Computed values

LDA gives the Se_S defect (next to 1 Sb) in a sheet of S₂Sb (1/20 substitution) (remark: doubtful: the cells may differ in a second way, such as a distortion that only some of them made, so their differences needn't come from the stated change) an ionisation energy of 5.17 eV.
SOGGA11 gives the K_Ta defect in ditantalum silicide [No. 140] (1/16 substitution) an electronic density of states near the Fermi level (within about 0.4 eV) of 0.589 states/eV per atom.
r²SCAN+D3(BJ)-ATM predicts that Al₄Rh₃ [No. 166] has an enthalpy of formation of -0.98 eV atom⁻¹.
r²SCAN+D3(BJ)-ATM predicts that Cu₈Rh [No. 139] has an electronic density of states near the Fermi level (within about 0.2 eV) of 0.408 states/eV per atom.
HSE gives the Sn_Rh defect in CsCl-type InRh [No. 221] (1/16 substitution) an electronic density of states near the Fermi level (within about 0.4 eV) of 0.404 states/eV per atom.
r²SCAN+SOC gives a (001)-oriented slab of La₂OSn (approximately 9 Å thick, indexed in the unit cell of the ordered structure) an electronic density of states near the Fermi level (within about 0.2 eV) of 0.223 states/eV per atom.
PET-MAD-S 1.6 (machine-learned potential) gives the V_B⁰ defect (site 1 of 3) in B₄MoNbW₂ [No. 38] (pure-element reservoirs, 24-atom supercell) a formation energy of 1.35 eV.
MACE-MPA-0 (machine-learned potential) gives Cr substituting for Fe in Ta4FeCu [P4/mcc] (1 in 4) a substitution energy E_sub of 0.78 eV.
GGA-PBEsol gives a two-dimensional (2D) nanosheet of In₄SSe₃ an effective mass of electrons of 0.19 m0.
PBEsol+DMFT predicts that a two-dimensional (2D) nanosheet of MnO₆Pd₂ [No. 162] (2 ML) has a calculated bandgap energy of 1.73 eV.
GGA-PBEsol predicts that Ge₃IrMn₂Sc₃ [No. 38] has a magnetic moment per atom of 0.48 μB/atom.
GGA-PBEsol gives D022-Ni₃Ti a lowest optical phonon frequency at Γ (imaginary shown as negative) of 203.3 1/cm.
HISS predicts that F substituting for O (site 4 of 8) in HfNb2TiO8 [Pm] (1 in 16) has an electronic density of states near the Fermi level (within about 0.4 eV) of 0.157 states/eV per atom.
GGA-PBEsol gives TaW2MoSi8 [C2/m] an electronic density of states near the Fermi level (within about 0.4 eV) of 0.213 states/eV per atom.
r²SCAN predicts that CoFe₂Mn₂(010) surface [No. 69] (d_slab = 3.9 Å) (remark: doubtful) has a workfunction of 4.29 eV.
r²SCAN predicts that the Rh_Mg⁰ defect in MgRh₂Zn [No. 123] (32-atom supercell) has a mean outward relaxation of the nearest neighbours around the defect of -0.029 Å and a largest displacement of a host atom of 0.029 Å.
HISS gives the W_Sc defect (12-fold site) in In₃PdSc₄ [No. 123] (25% W doping) an electronic density of states near the Fermi level (within about 0.4 eV) of 0.611 states/eV per atom.
WC gives a (101)-oriented slab of As₂BaRu₂ (thickness ≈ 8 Å, indices referred to the ordered cell, P substituted for the outermost As) an electronic density of states near the Fermi level (within about 0.2 eV) of 0.823 states/eV per atom.
PET-MAD-S 1.6 (machine-learned potential) predicts that scandium(III) selenide [No. 70] has a volume per atom of 24.2 Å3/atom.
HSE predicts that the Pb_Al defect (site 1 of 2) in AgAl₄ [No. 87] (1/32 substitution) has an electronic density of states near the Fermi level (within about 0.4 eV) of 0.318 states/eV per atom.
HSE predicts that Fe₂GeMn(110) surface [No. 225] (d_slab = 6.0 Å) has a magnetic moment per atom of 2.25 μB/atom.
PET-OMat-S (machine-learned potential) gives neodymium oxysulfide [No. 164] a volume per atom of 18.8 Å3/atom. When it is measured, the volume is 18.31 Å³/atom (diffraction).
LDA gives CaMgO₄ [No. 14] (remark: doubtful: it includes the strain energy of another functional's geometry) an enthalpy of formation of -2.13 eV atom⁻¹.
optPBE-vdW gives NSSc₂(11-20) surface [No. 194] (d_slab = 8.3 Å) an electronic density of states near the Fermi level (within about 0.2 eV) of 0.379 states/eV per atom.
LDA gives the Al_Ta⁰ defect (site 2 of 2) in AlMoN₂Ta₂ [No. 11] (24-atom supercell) an electronic density of states near the Fermi level (within about 0.4 eV) of 0.266 states/eV per atom.
GGA-PBEsol predicts that the In_Zn defect in stannite-type copper zinc germanium selenide (1/4 substitution) has a substitution energy E_sub of 0.64 eV.
r²SCAN+SOC predicts that AuCuSn(110) surface [No. 216] (d_slab = 4.3 Å) (remark: doubtful) has an electronic density of states near the Fermi level (within about 0.2 eV) of 0.620 states/eV per atom.
HSE gives Au₄HfV(110) surface [No. 123] (d_slab = 9.8 Å) a magnetic moment per atom of 0.40 μB/atom.
GGA-PBEsol predicts that Ag₆LiZn₇ [No. 38] (remark: doubtful: it relaxed to a cell whose proportions differ from the given one's by over 8%) has an electronic density of states near the Fermi level (within about 0.4 eV) of 0.246 states/eV per atom and an energy relative to the composition-weighted average of Li₄Ag₃ and Zn₄Ag₃ in their I4/mmm forms of -31.00 meV atom⁻¹.
GGA-PBEsol predicts that the Sb_Ga defect in GaNTi₂ MAX phase (1/8 substitution) has a substitution energy E_sub of 0.44 eV.
GGA-PBEsol predicts that the Sb_Zn defect in CrLa₂O₆Zn [No. 148] (1/4 substitution) has a calculated maximum gap around the Fermi energy of 0.337 eV and a calculated electronic gap between occupied and empty levels of 0.000 eV.
PBEsol+DMFT gives CdCoO₂ [No. 123] a largest local d moment surviving at long times in the paramagnet of 2.919 μB and an instantaneous d-shell moment (maximum over sites) of 2.933 μB.